[optB86b-vdW] thio-LISICON Li4GeS4: heat of formation = -1.13 eV atom⁻¹
[HSEsol] Heusler Co2FeGa: heat of formation = -0.28 eV atom⁻¹; vs expt.: formation enthalpy = -103 kJ/mol (give or take 0.027, at 298 K, by direct synthesis calorimetry)
[HSE06+D3] tetrahedrite Cu12Sb4S13: heat of formation = -0.28 eV atom⁻¹; vs expt.: formation enthalpy = -929.8 kJ/mol, or -0.3323 eV/atom (powder, 298 K, EMF with a Cu+ solid electrolyte)
[DFT-PBEsol] C15 HfCo2 in Fd-3m: heat of formation = -0.41 eV atom⁻¹; vs expt.: formation enthalpy = -118 kJ/mol (by direct synthesis calorimetry)
[BLYP] 1T-TiS2 (remark: it relaxed far from the starting structure): heat of formation = -1.36 eV atom⁻¹; vs expt.: formation enthalpy = -407 kJ/mol (powder, thermochemical tables of Kubaschewski et al.)
[BEEF-vdW, with its ensemble's spread] alpha-Ta5Si3: heat of formation = -0.61 eV atom⁻¹; vs expt.: formation enthalpy = -335 kJ/mol (298 K)
[RPBE] alpha-GeTe: heat of formation = -0.07 eV atom⁻¹; vs expt.: formation enthalpy = -49.6 kJ/mol (at 298 K)
[vdW-DF3-opt2] A15 Mo3Ga: heat of formation = -0.15 eV atom⁻¹; vs expt.: formation enthalpy = -66.4 kJ/mol, or -0.172 eV/atom (powder, high-temperature direct synthesis calorimetry)